K2Pb2O3 (I213), Bi substituting for Pb, 1 in 8 by DFT-r2SCAN → lattice constant a 8.434 Å, mean distance from the doped site to its 3 nearest neighbours 2.129 Å, change in volume per atom -0.576 %
GaNbO4 (I41md), (110) surface, 9.3 Å film by SevenNet-l3i5 (machine-learned potential) → surface energy 0.7 J/m2
MgPt3 (Cmmm), cadmium substituting for magnesium, sublattice concentration 1/8 by OFR2 (remark: doubtful: it includes the strain energy of another functional's geometry) → substitution energy 1.3 eV
PdGeBi (C2/m), (100) slab, 8.8-Å-thick slab by HISS → work function 4.4 eV
MnAuO3 (P21/m), (100) slab, 4.4-Å-thick slab by PET-OMat-S (machine-learned potential) (remark: not the ground state) → surface energy 0.5 J/m2
tungstyl chloride (Cc), 2D form, thickness of 3 layers by DFT-r2SCAN → calculated band gap 2.5 eV; vs expt.: bulk WO2Cl2 (Cc): band gap = 2.8 eV (UV-vis diffuse reflectance)
Y4AlCl5 (C2/m) by PET-MAD-S 1.6 (machine-learned potential) → bulk modulus 27 GPa
Ti3MoGa2 (Cmmm) by DFT-PBEsol → density of states within about 0.2 eV of the Fermi level 0.428 states/eV per atom
In3Ga4PAs6 (R3m), neutral arsenic vacancy (site 6 of 6), cell size N_atoms = 42 by PBE0 (remark: doubtful) → calculated gap between filled and empty levels 0.000 eV, net spin moment of the cell 0.500 μB, largest spin moment on one atom 0.073 μB
Sc3FeSi3 (C2/m), cobalt substituting for iron, sublattice concentration 1/6 by DFT-PBEsol → density of states within about 0.4 eV of the Fermi level 0.636 states/eV per atom
Pb2CdS3 (Immm) by SevenNet-l3i5 (machine-learned potential) → shear modulus (Hill average) 20.69 GPa, Young's modulus (Hill average) 55.61 GPa, Poisson's ratio (Hill average) 0.344, longitudinal speed of sound in a polycrystal 3.550 km/s, transverse speed of sound in a polycrystal 1.730 km/s, elastic Debye temperature 198.0 K
bismuth oxysulphide (Pnnm), (001) slab, 7.6-Å-thick slab by DFT (LDA) → calculated smallest direct gap 1.693 eV